Simulation summary

TaMoCuPt (space group Pmmm) by r2SCAN -> electronic density of states near the Fermi level (within about 0.2 eV) 0.841 states/eV per atom, average band velocity magnitude at E<sub>F</sub> 4.073 10⁵ m/s
Ca<sub>2</sub>FeO<sub>3</sub> (space group No. 164) by LDA -> net spin moment 0.67 Bohr magnetons per atom
VMoSe<sub>3</sub>Te (space group No. 156) by rVV10 -> Hill-averaged shear modulus G<sub>H</sub> 25.34 GPa, Hill-averaged Young's modulus 63.83 GPa, C<sub>11</sub> 133.1 GPa, C<sub>12</sub> 37.31 GPa, C<sub>13</sub> 15.27 GPa, C<sub>33</sub> 49.62 GPa
Ca2CdZn3Te6 (space group P3m1) by DD-r²SCANH -> theoretical band gap 2.44 eV
Sr2PbO4 (space group Pbam) by LDA -> theoretical band gap 1.46 eV [experiment: optical gap = 1.75 eV (roughly, at room temperature, by diffuse reflectance, on a powder)]
Ag<sub>2</sub>BiGaTe<sub>4</sub> (space group No. 82) by HSE06 -> theoretical band gap 1.19 eV
Al2AsSb (space group P3m1) by LDA -> incompressibility 63 GPa
ordered Cd<sub>0.75</sub>Hg<sub>0.25</sub>S<sub>0.5</sub>Se<sub>0.5</sub> (space group No. 160), under +3.38% shear between [0001] and [11-20] by Stillinger-Weber (force field) -> lowest optical phonon frequency at Γ (imaginary shown as negative) 43.55 cm^-1
Cs<sub>2</sub>RbAsF<sub>6</sub> (space group No. 225), +1.6% axial strain along [110] at fixed cross-section by PET-MAD-S 1.6 (machine-learned potential) -> strain energy 0.817 meV per atom, σ<sub>uniaxial</sub> (tensile > 0) 0.780 GPa
GaAl<sub>5</sub>N<sub>6</sub> (space group No. 157) by HSE06+BSE -> n at 589 nm including e–h interaction 2.222
Ag2Cu3Al2 (space group C2/m), -1% uniaxial strain along [001] by PBEsol -> volume per atom 13.7 Å³ per atom
MgAgCl<sub>3</sub> (space group No. 162), +1.2% equibiaxial strain in (11-20) by PET-MAD-S 1.6 (machine-learned potential) -> strain energy 0.841 meV per atom, mean in-plane stress σ<sub>∥</sub> (positive = tensile) 0.455 GPa
L10 ZnPt (space group No. 123), same cell size and shape as MnPt by PBEsol -> electronic density of states near the Fermi level (within about 0.4 eV) 0.260 states/eV per atom, highest zone-center phonon frequency of the computed cell 202.6 cm^-1
CrB-type NiB by vdW-DF-cx -> theoretical band gap 0.00 eV [experiment: band gap = 0 eV (metallic, no gap)]
ordered In<sub>0.8</sub>Al<sub>0.2</sub>P (space group No. 119) by MACE-MPA-0+D3(BJ) (machine-learned potential) -> C<sub>44</sub> 44.59 GPa, Poisson's ratio (Hill) 0.320, Vickers hardness H<sub>V</sub> from an empirical formula 4.848 GPa, longitudinal acoustic velocity (polycrystalline average) 5.304 km s⁻¹, polycrystalline shear wave velocity 2.727 km s⁻¹, Debye temperature from elastic constants 312.4 K
YZrPd2Sb2 (space group P-3m1) by r2SCAN (remark: without LO-TO splitting) -> maximum zone-center phonon frequency (no LO-TO splitting) 181 cm^-1
Y<sub>2</sub>CSe (space group No. 194) by PBEsol -> theoretical band gap 0.00 eV
WMo<sub>2</sub>Cr (space group No. 216) by r2SCAN -> volume per atom 14.7 Å³ per atom
ordered Hf<sub>0.5</sub>Zr<sub>0.5</sub>SeTe (space group No. 12), -0.8% equibiaxial strain in (100) by MS-PBEl -> electronic density of states near the Fermi level (within about 0.2 eV) 0.143 states/eV per atom
Nb<sub>2</sub>W<sub>5</sub> (space group No. 166) by PET-MAD-S 1.6 (machine-learned potential) -> volume per atom 16.5 Å³ per atom
MgGa<sub>2</sub>Zn<sub>2</sub> (space group No. 139) by MACE-MPA-0 (machine-learned potential) -> C<sub>44</sub> 12.23 GPa, Poisson's ratio (Hill) 0.402, longitudinal acoustic velocity (polycrystalline average) 3.468 km s⁻¹, polycrystalline shear wave velocity 1.407 km s⁻¹, Debye temperature from elastic constants 180.0 K
HfPt<sub>2</sub>S<sub>6</sub> (space group No. 148) by rev-vdW-DF2 -> volume per atom 20.3 Å³ per atom
VMo<sub>2</sub> (space group No. 139) by LDA -> electronic density of states near the Fermi level (within about 0.2 eV) 0.531 states/eV per atom, average band velocity magnitude at E<sub>F</sub> 7.018 10⁵ m/s
HfZr3N4 (space group Pmmm) by HSE06 -> electronic density of states near the Fermi level (within about 0.2 eV) 0.275 states/eV per atom
SrPd<sub>2</sub>Ga (space group No. 166) by PBEsol -> incompressibility 63 GPa
V5Ge (space group Cmmm), at 5 GPa by MACE-MPA-0 (machine-learned potential) (remark: without LO-TO splitting) -> maximum zone-center phonon frequency (no LO-TO splitting) 258 cm^-1
La<sub>2</sub>PdSi (space group No. 38), same cell size and shape as La<sub>2</sub>CuSi by HISS+SOC -> electronic density of states near the Fermi level (within about 0.2 eV) 0.363 states/eV per atom, average band velocity magnitude at E<sub>F</sub> 2.861 10⁵ m/s
BaPtGa<sub>3</sub> (space group No. 107) by r²SCAN+SOC -> formation enthalpy -0.70 eV atom⁻¹
Ga<sub>3</sub>AlBAs<sub>5</sub> (space group No. 44) by HISS -> theoretical minimum direct energy gap 1.569 eV
Mg2ZrO4 (space group C2/m) by SCAN -> volume per atom 12.8 Å³ per atom
BePbSb2 (space group I-42d), +2% biaxial strain in the (100) plane by PBEsol (remark: without LO-TO splitting) -> maximum zone-center phonon frequency (no LO-TO splitting) 472 cm^-1
HfSc<sub>2</sub>B<sub>6</sub> (space group No. 191) by HSE12 -> incompressibility 224 GPa